Simulation summary

NbMoSe2Te2, isolated sheet by GGA-PBE -> average nearest-neighbor distance 2.631 angstrom, vertical height h between the lowest and highest atoms 3.853 angstrom, lattice constant a 3.464 angstrom, lattice parameter b 6.057 angstrom, mean bond length between the Nb site and its 6 nearest neighbours 2.700 angstrom
RuCo2Si6 (P-3m1), -1% biaxial strain in the (11-20) plane by r²SCAN (remark: doubtful) -> strain energy 2.293 meV atom⁻¹
Si3C (R3m, #160), uniaxial [1-100] strain of -4.5%, laterally clamped by Tersoff (force field) -> strain energy 18.72 meV atom⁻¹, tension-positive uniaxial stress -9.505 GPa
GaAl3P3As (Cm, #8), -1% (001) biaxial strain by PBEsol+D3(BJ) -> direction-averaged hole mass mh (harmonic mean) 0.272 m0
GeBiSb3Te7 (P3m1) by rev-vdW-DF2 -> calculated lowest direct bandgap 0.173 eV
Nb3AsP2 (Cm, #8), +1.5% (001) biaxial strain by GGA-PBEsol -> maximum distance from As to its first-shell neighbors 2.622 angstrom, out-of-plane strain ε⊥ for the (001) orientation -1.255 %
carborundum (P63/mmc, #194) by GGA-PBEsol -> V/N 8.4 Å³/atom [expt.: SiC (R3m): volume = 10.33 Å³/atom (diffraction)]
Na2Nb2O3S3 (R3) by GGA-PBE -> V/N 17.1 Å³/atom
TiTa2W2Cr (C2/m, #12), uniaxial [100] strain of +2.4% by GGA-PBEsol -> calculated band gap Eg 0.00 eV
InGaPAs (R3m), -1.5% biaxial strain in the (0001) plane by GGA-PBE -> lowest q = 0 optical phonon frequency ν_opt (minus sign if imaginary) 55.96 cm⁻¹
Ba2ZrNbO6 (P4/mmm, #123), uniaxial [001] strain of -3% by GGA-PBE -> V/N 14.3 Å³/atom
cubic SrTiO3 (Pm-3m), +2% uniaxial strain along [001] by PET-OMat-S (machine-learned potential) (remark: without LO-TO splitting) -> highest phonon wavenumber at q = 0 (without LO–TO splitting) 510 cm⁻¹ [expt.: unstrained SrTiO3 (cubic perovskite, Pm-3m): highest zone-centre phonon = 546 cm⁻¹ (earlier experimental reports)]